Simulation summary

Q: What does DFT (PBEsol) give for a sheet of Ti4SeS7 (-1.5% uniaxial strain along a shortest lattice vector) (remark: doubtful: the cells may differ in a second way, such as a distortion that only some of them made, so their differences needn't come from the stated change)?
A: The mean distance to the nearest neighbour is 2.380 Å, the shortest distance from Se to its first shell of neighbours is 2.513 Å, the longest distance from Se to its first shell of neighbours is 2.617 Å and the transverse strain in the plane is 0.292 %.

Task: estimate the DFT (PBEsol) result for WMo2N3 [P-6m2] (remark: without LO-TO splitting).
Answer: highest zone-center phonon 635 cm-1

Task: estimate the DFT (PBEsol) result for NiCo2Pd [P4/mmm, #123] (remark: doubtful).
Answer: magnetic moment 1.10 μB/atom

Q: What does PET-OMat-S (machine-learned potential) give for HCdSCl [P63mc, #186]?
A: The volume is 22.6 Å³/atom.

Q: What does CHGNet 0.3.0+D3(BJ) (machine-learned potential) give for SnSi7C8 [Cm, #8] (strained +4.5% in shear between [001] and [010])?
A: The energy relative to the unstrained cell is 3.242 meV/atom and the shear stress is 2.222 GPa.

Q: What does PET-OMat-S (machine-learned potential) give for LaHg5 [P6/mmm] (remark: doubtful: it relaxed to a cell whose proportions differ from the given one's by over 8%)?
A: The formation energy is -0.15 eV/atom.

Task: estimate the MACE-MPA-0 (machine-learned potential) result for AgAlTi2O6 [P4/mmm].
Answer: volume 11.3 Å³/atom

Q: What does DFT (PBEsol) give for VHfO4 [P21/c, #14]?
A: The mean distance from the Hf site to its 6 nearest neighbours is 2.061 Å.

Q: What does PET-OMat-S (machine-learned potential) give for Co2NiSi6 [Immm, #71]?
A: The formation energy is -0.44 eV/atom.

Q: What does DFT (PBEsol) give for Sn2LaKO6 [P4/mmm, #123] (remark: doubtful)?
A: The hole mass (harmonic mean over directions) is 2.062 m_e.

Task: estimate the DFT (r2SCAN) result for GeBi4Te7 [P-3m1].
Answer: electron effective mass 0.13 m_e
In the lab, it shows an electron mass of 0.27 m_e (conductivity mass, strongly degenerate n-type, reflectivity).

Task: estimate the CHGNet 0.3.0 (machine-learned potential) result for GeSi5C6 [P3m1, #156] (-3% uniaxial strain parallel to [11-20]).
Answer: energy relative to the unstrained cell 5.202 meV/atom and uniaxial stress, positive in tension -5.429 GPa

Task: estimate the DFT (PBEsol) result for beta-Ti.
Answer: volume 16.5 Å³/atom
Experiment gives Ti (Im-3m) a volume of 17.68 Å³/atom (298 K, diffraction).

Q: What does HSE06@PBE give for stannite SnZnAg2S4 ((100) biaxial strain, ε = +2.4%)?
A: The theoretical smallest direct gap is 1.174 eV.

Task: estimate the LAK result for wurtzite InP [P63mc, #186].
Answer: volume 26.7 Å³/atom
Measurements on InP (F-43m) find a volume of 25.41 Å³/atom (diffraction).

Q: What does WC give for goethite (HFeO2) [Pnma, #62] (ferromagnetic (010) sheets with alternating magnetization)?
A: The magnetic moment is 0.00 μB/atom.

Task: estimate the PET-OMat-S (machine-learned potential) result for Ru2Sr3S7 [C2/m, #12].
Answer: shear modulus (Hill average) 19.51 GPa, Young's modulus (Hill average) 52.95 GPa, Poisson's ratio (Hill average) 0.357, longitudinal speed of sound in a polycrystal 4.492 km/s, transverse speed of sound in a polycrystal 2.117 km/s and elastic Debye temperature 253.5 K

Task: estimate the DFT (PBE) result for vacancy-ordered double perovskite TiCs2Cl6.
Answer: volume 32.8 Å³/atom
As measured, it has a volume of 29.64 Å³/atom (diffraction).

Q: What does RPBE give for Sr2TiMnO6 [P4/mmm] (remark: not the ground state)?
A: The magnetic moment is 0.31 μB/atom.

Q: What does DFT (PBE) give for wurtzite InSb [P63mc, #186] ((0001) biaxial strain, ε = +1.6%)?
A: The energy relative to the unstrained cell is 4.553 meV/atom and the mean in-plane stress, positive in tension is 1.222 GPa.

Q: What does DFT (r2SCAN) give for Lu2Ge2O5 [P-3m1, #164] (at 4 gigapascals)?
A: The hole mass (harmonic mean over directions) is 1.478 m_e.

Q: What does DFT (PBE) give for PbIn2 [Fd-3m, #227]?
A: The density of states within about 0.2 eV of the Fermi level is 0.504 states/eV per atom.

Task: estimate the DFT-LDA result for HfN [P63/mmc].
Answer: formation energy -2.41 eV/atom
Experimentally, HfN (Fm-3m) has a formation enthalpy of -369.3 kJ/mol (298 K).

Task: estimate the MACE-MPA-0+D3(BJ) (machine-learned potential) result for Zn4Mg2SSe5 [P3m1, #156].
Answer: lowest optical phonon at the zone centre (negative if imaginary) 29.31 cm⁻¹

Q: What does DFT (PBE) give for RuSrO3 [Imma, #74] (under biaxial strain of +1.5% in the (001) plane, other dimensions fixed)?
A: The mean distance to the nearest neighbour is 2.119 Å, the shortest distance from Ru to its first shell of neighbours is 2.021 Å and the longest distance from Ru to its first shell of neighbours is 2.032 Å.

Task: estimate the DFT (PBEsol) result for HfTi2CrN4 [Pmmm, #47] ((001) biaxial strain, ε = -2%).
Answer: longest distance from Ti to its first shell of neighbours 2.183 Å and strain normal to the (001) plane 1.332 %

Task: estimate the PET-OMAD-S (machine-learned potential) result for LaB2C2 [P4/mbm, #127] (+1.5% uniaxial strain parallel to [110]).
Answer: energy relative to the unstrained cell 3.713 meV/atom and uniaxial stress, positive in tension 6.317 GPa

Task: estimate the DFT (PBEsol) result for MnFeNi6 [P4/mmm].
Answer: density of states within about 0.2 eV of the Fermi level 0.750 states/eV per atom, spin polarisation near the Fermi level -36.35 % and largest spin moment on one atom 3.200 μB

Q: What does DFT (r2SCAN) give for Ti2NbHfSi4 [Pmmm, #47]?
A: The longest distance from Nb to its first shell of neighbours is 3.003 Å.

Task: estimate the DFT (r2SCAN) result for K2CoV2O7 [P-421m].
Answer: largest spin moment on one atom 2.640 μB

Q: What does PET-MAD-S 1.6 (machine-learned potential) give for SnSi3Ge4 [Amm2, #38]?
A: The volume is 23.1 Å³/atom.

Task: estimate the PBE+D3(BJ) result for InGaBSb3 [Cm] (+2% uniaxial strain along [010]).
Answer: density of states within about 0.4 eV of the Fermi level 0.109 states/eV per atom